Q: What does DFT (r2SCAN) give for BaPt2GaGe (space group P4/nmm)?
A: The DOS(EF) (with SOC) is 0.60 per eV per atom.

Task: estimate the r2SCAN + spin-orbit coupling result for C17H10FN3O2 (space group P-1).
Answer: SOC-induced valence-band spin splitting 0.00 meV, valence-band spin-splitting coefficient α 0.00 eV Å, spin splitting ΔCB 0.00 meV and conduction band spin splitting parameter αc 0.00 eV Å

Q: What does DFT (r2SCAN) give for Ba5Al5Sn (space group P-6m2)?
A: The interband part of Im ε(ω) at a photon energy of 3 eV is 15 and the interband part of Im ε(ω) at a photon energy of 5 eV is 4.1.

Task: estimate the r2SCAN+rVV10 result for LiTl2BSe4 (space group I-4).
Answer: V/N 23.8 Å^3/atom

Q: What does DFT (r2SCAN) give for Zr5RuSb2 (space group I4/mcm)?
A: The CIE 1976 lightness is 74, the CIELAB a* is -1, the colour coordinate b* is 1 and the C* (CIELAB color) is 1.

Task: estimate the DFT (r2SCAN) result for ZnGeN2 (space group P21/c).
Answer: mean atoms-in-molecules (AIM) charge on Zn 1.15 e, mean atoms-in-molecules (AIM) charge on Ge 2.06 e and mean atoms-in-molecules (AIM) charge on N -1.60 e

Q: What does r2SCAN+rVV10 give for BaCuTe2Se4 (space group I-42m)?
A: The average Bader volume of Ba is 27.0 Å3, the average Bader volume of Cu is 14.7 Å3, the average Bader volume of Te is 29.9 Å3 and the average Bader volume of Se is 29.1 Å3.

Task: estimate the r2SCAN+U result for Ra2U2O7 (space group Imma).
Answer: calculated Eg^dir 2.33 eV and calculated band gap including spin-orbit coupling 1.88 eV

In experiments on C4H4BrN2O3Rb (P21/c), the volume is 13.48 Å³/atom (293 K, diffraction).
Q: What does r2SCAN+rVV10 give for C4H4BrN2O3Rb (space group P2_1/c)?
A: The V/N is 12.8 Å^3/atom.

Task: estimate the DFT (r2SCAN) result for RuIrB2 (space group P-6m2).
Answer: partial DOS of Ru 4d states at EF per eV and Ru atom 0.48, partial DOS of Ir 5d states at EF per eV and Ir atom 0.48 and partial DOS of B 2p states at EF per eV and B atom 0.090

Q: What does DFT (r2SCAN) give for Pd3AuB (space group Amm2)?
A: The CIE 1976 lightness is 78, the CIELAB a* is 0.00, the colour coordinate b* is 7 and the C* (CIELAB color) is 7.

Q: What does DFT (r2SCAN) give for NiPd5Zn6 (space group Cmmm)?
A: The bare Drude plasma energy is 6.98 eV, the lowest unscreened intraband plasma energy over electric-field directions is 5.97 eV, the Q_LSP (−ε′/ε″) at 633 nm is 0.61, the solar absorptivity of the opaque material is 33 %, the luminous transmittance of a 10 nm thick film is 35 % and the energy width ΔE of the hyperbolic window is 0.00 eV.

Q: What does DFT (r2SCAN) give for LaIrF6 (space group P-31c)?
A: The ρ_calc is 5.85 g cm⁻³.

Task: estimate the r2SCAN+rVV10 result for BiMgInCl6 (space group P-31c).
Answer: hole effective mass in the ab plane 1.6 m₀ and hole effective mass along [001] 0.71 m₀

Q: What does DFT (r2SCAN) give for Sc4ZrCo (space group C2/m)?
A: The V/N is 21.4 Å^3/atom.

Task: estimate the DFT (r2SCAN) result for Sr2MnHfS5 (space group Cmc2_1).
Answer: closest Mn–S contact distance 2.32 Å, closest Hf–S contact distance 2.48 Å and closest Sr–S contact distance 2.93 Å

Task: estimate the DFT (r2SCAN) result for Ta4Cr2Ge3C3 (space group C2/c).
Answer: calculated electronic band gap 0.00 eV

Q: What does DFT (r2SCAN) give for Ca2AgAl (space group P21/m)?
A: The interband part of Im ε(ω) at a photon energy of 0.5 eV is 78, the interband part of Im ε(ω) at a photon energy of 0.75 eV is 57, the interband part of Im ε(ω) at a photon energy of 1 eV is 33, the interband part of Im ε(ω) at a photon energy of 1.25 eV is 19, the interband part of Im ε(ω) at a photon energy of 1.5 eV is 16 and the interband part of Im ε(ω) at a photon energy of 2 eV is 9.1.

Q: What does DFT (r2SCAN) give for Sc2Cu3Si (space group P6_3/mmc)?
A: The bulk elastic modulus is 125 GPa.

Q: What does r2SCAN+rVV10 give for Ba2SiSe5 (space group Cm)?
A: The elastic constant C46 is -1.9 GPa.

Task: estimate the DFT (r2SCAN) result for Co3Rh2Ir4 (space group C2/m).
Answer: modulus of rigidity (G) 148 GPa, E-modulus 378 GPa, transverse contraction ratio 0.28, ρ_calc 16.2 g cm⁻³, bulk modulus (K) 281 GPa and universal elastic anisotropy index 0.71

Q: What does DFT (r2SCAN) give for Ca5Sn2 (space group Ibam)?
A: The magnetic moment is 0.00 μB/atom.

Q: What does DFT (r2SCAN) give for CaLa5Mg6 (space group Cmmm)?
A: The magnetic moment is 0.03 μB/atom.

Q: What does r2SCAN + spin-orbit coupling give for K8Bi2Se (space group Immm)?
A: The r²SCAN bandgap including SOC is 0.26 eV.